Simulation summary

At the PBEsol level, CuSc [Cmcm] shows a mean atomic volume of 17.1 Å³/atom. Experiment gives CuSc (Pm-3m) a volume of 17.26 Å³/atom (diffraction).
According to GW (G0W0 from PBEsol), SnSiO₃ [Amm2] has a calculated Eg of 2.26 eV.
At the r2SCAN level, rutile VO2 [P42/mnm] (remark: doubtful: it includes the strain energy of another functional's geometry) shows a formation enthalpy of -2.66 eV per atom. Experimentally, it has a formation enthalpy of -713 kJ/mol, or -2.46 eV/atom (tetragonal).
At the PBE+U level, Ca₃FeCoO₆ [R3̄c] shows a formation enthalpy of -2.45 eV per atom.
At the r2SCAN+rVV10 level, TaW₃Ag [Cm] (uniaxial strain ∥ [001]: -1%) (remark: doubtful: the average over energy may be far from the value at the Fermi level itself, and can even change the other way) shows a density of states within about 0.2 eV of the Fermi energy of 0.621 states/eV per atom.
At the PBE level, Ta2CSi [Pmm2] shows a mean atomic volume of 14.6 Å³/atom.
According to PBE, Tm₆Fe₆P₁₇ [I4̄3m] has a formation enthalpy of -0.64 eV per atom.
At the PBE level, RuPtCu₂Al₈ [C222] shows a density of states within about 0.4 eV of the Fermi energy of 0.443 states/eV per atom.